First-principles data

[DFT (PBEsol)] D022-TiGa3 (space group I4/mmm, No. 139), uniaxially strained by -2% along [110]: electronic DOS in a window of about ±0.2 eV centered on the Fermi energy = 0.349 states/eV per atom, average v_F = 5.732 10⁵ m/s
[PBE+D3(BJ)] HfO2 (space group P-3m1, No. 164), [11-20], [0001] shear strain component = +1.8% (remark: without LO-TO splitting): ω_max(Γ) = 556 1/cm; vs expt.: unstrained HfO2 (P21/c): highest zone-centre phonon = 773 cm⁻¹ (Raman scattering)
[DFT (r2SCAN)] Co2NiSn (space group F-43m) (remark: doubtful): mean atomic volume = 13.0 A^3/atom
[DFT (r2SCAN)] gamma-TiFeH2 (space group Cmmm, No. 65), P2/m before relaxation (remark: not the ground state; doubtful: it includes the strain energy of another functional's geometry): ΔE relative to Cmmm = 0.26 meV/atom
[PET-MAD-S 1.6 (machine-learned potential)] ZnSnSeTe (space group P-6m2, No. 187) (remark: doubtful: it includes the strain energy of another functional's geometry): E_f = -0.27 eV atom⁻¹
[PBE+D3(BJ)] Ti5AlI2 (space group I4/mmm, No. 139), uniaxially strained by -1% along [001]: mean atomic volume = 20.9 A^3/atom
[DFT (PBE)] MoSeTe, 2D sheet, -3% uniaxial strain along the shortest lattice vector (remark: doubtful): electron affinity χ = 3.43 eV
[r2SCAN+D3(BJ)] HfSSe (space group P3m1), P3m1 order with 25% unlike pairs: E_f = -1.72 eV atom⁻¹
[LDA (VWN)] Ta4Cr2N3 (space group C2/m): electronic DOS in a window of about ±0.2 eV centered on the Fermi energy = 0.750 states/eV per atom, spin polarization P close to the Fermi level = -3.26 %, highest spin moment of any atom = 0.452 μ_B
[TPSS] Co2Cu (space group P4/mmm, No. 123): mean atomic volume = 13.2 A^3/atom
[hybrid DFT (HSE06)] TiSn3S4Se4 (space group Cm), -1.5% uniaxial strain along [100]: theoretical E_g = 0.67 eV
[PET-MAD-S 1.6 (machine-learned potential)] Pt3Cu2Hg3 (space group P4mm, No. 99): C11 = 154.5 GPa, C12 = 88.44 GPa, C13 = 93.38 GPa, C33 = 123.3 GPa, C44 = -3.44 GPa
[revPBE] Na4Au3 (space group Cmmm, No. 65) (remark: doubtful: it includes the strain energy of another functional's geometry): E_f = -0.21 eV atom⁻¹
[DFT-LDA] cubic perovskite CsCdF3 (space group Pm-3m), +2% biaxial strain in the (001) plane: theoretical minimum direct band gap = 3.834 eV
[SCAN] cubic BaTiO3, biaxially strained by +2.4% in the (001) plane (remark: doubtful): hole eff. mass (directional harmonic avg.) = 1.229 m₀
[DFT (PBE)] BaCaVO4 (space group I4mm, No. 107), biaxially strained by +1.5% in the (100) plane: magnetic moment = 0.12 μB per atom
[DFT-LDA] BrF3 (space group Cmc21, No. 36): hole eff. mass (directional harmonic avg.) = 1.867 m₀
[DFT (PBEsol)] AlZr2NbO8 (space group I-4), -3% uniaxial strain along [001]: theoretical E_g = 2.81 eV
[SevenNet-l3i5 (machine-learned potential)] HfV3O8 (space group Immm, No. 71): softest optical mode frequency at q = 0 (negative if unstable) = 81.87 1/cm
[SevenNet-0 (machine-learned potential)] GeSi5 (space group P2/m, No. 10), at 2 gigapascals: softest optical mode frequency at q = 0 (negative if unstable) = 90.53 1/cm
[DFT (PBEsol)] TaNb2P3 (space group Fdd2, No. 43): configurational energy (Cc ordering taken as zero) = -0.286 meV/atom
[PET-OMat-S (machine-learned potential)] gamma′-Co4N, lattice fixed to that of Mn4N: G_H = 93.73 GPa, isotropic Young's modulus in the Voigt–Reuss–Hill (VRH) scheme = 242.2 GPa, C11 = 355.2 GPa, C12 = 113.4 GPa, C44 = 79.00 GPa, VRH Poisson's ratio = 0.292
[DFT (PBEsol)] BaSrHf2O6 (space group Fm-3m), on the lattice of BaSrTi2O6: ⟨d_NN⟩ = 2.134 Å, mean distance d_avg of the 6 nearest atoms from the Hf site = 1.971 Å
[PBE+U] CsCrW2O8 (space group Pccm, No. 49): magnetic moment = 0.25 μB per atom